How well do first-principles methods describe Rb2LiFeF6 (R-3m)?

Volume. In the lab it is 14.37 Å³/atom (diffraction). Calculations give 15.1 Å³/atom with PBE+U.

Lattice constant a. Measurements give 5.88 Å (12-layer polytype, structure refinement). Calculations give 5.984 Å with PBE+U.

Lattice constant c. Measurements give 28.79 Å (12-layer polytype, structure refinement). Calculations give 29.21 Å with PBE+U.